trigonal Mg₂ZnSbAs in P3m1
functional: hybrid DFT (HSE06)
computed electronic band gap: 0.38 eV

triclinic Tl₂Ba₂Mg₁₁Sb₂F₃₄ in P1̄
functional: DFT (r2SCAN)
shear modulus G: 34 GPa
Young's modulus (Y): 85 GPa

rhombohedral Zr₂Be₂C₃ in R3̄m
functional: DFT (r2SCAN)
computed electronic band gap: 0.00 eV

rhombohedral Hf₂ZrTiN₄ in R3̄m
functional: DFT (r2SCAN)
incompressibility: 271 GPa

SnO in R3, (10-10) surface
functional: r2SCAN+rVV10
surface energy σ: 0.56 J m-2

rhombohedral TlPbF₃(112̄0) slab in R3m
functional: r2SCAN+rVV10
VBM depth below vacuum: 6.34 eV

orthorhombic Gd₃GaO₆ in Cmc2₁
functional: hybrid DFT (HSE06)
remark: without scattering by spins
HSE06 lattice thermal conductivity in the a direction at 300 K from the phonon BTE: 4.04 W/m·K
κ_lat along the b axis at 300 K from the phonon Boltzmann equation in HSE06: 3.16 W/m·K
BTE-predicted c-direction phonon thermal conductivity κph at 300 K in HSE06: 5.23 W/m·K
direction-averaged LTC in the isotopically pure limit at 300 K (phonon BTE at the HSE06 level): 4.16 W/m·K
HSE06 lattice thermal conductivity along the most conductive direction at 300 K: 5.23 W/m·K
measured: thermal conductivity = 3.2 W/(m K) (polycrystal, 98% dense, 295 K, laser flash)

rhombohedral CaTaN₂ in R3̄m
functional: DFT (r2SCAN)
incompressibility: 214 GPa

orthorhombic Sc₂Cu₃Al₅ in Cmc2₁
functional: DFT (PBEsol)
total magnetic moment per atom: 0.00 μ_B/atom

rock-salt SnSe in Fm-3m
functional: hybrid DFT (HSE06)
remark: without spin-orbit coupling
computed electronic band gap: 0.00 eV
measured: SnSe (Pnma): band gap = 0.88 eV (polycrystal, 95% dense, UV-Vis-NIR reflectance)

CdInGaGeN4 in Pc
functional: DFT (r2SCAN)
total magnetic moment per atom: 0.00 μ_B/atom

orthorhombic MgAl₃GeN₅(111) slab in C222₁
functional: DFT (r2SCAN)
remark: may be polar
surface energy σ: 2.55 J m-2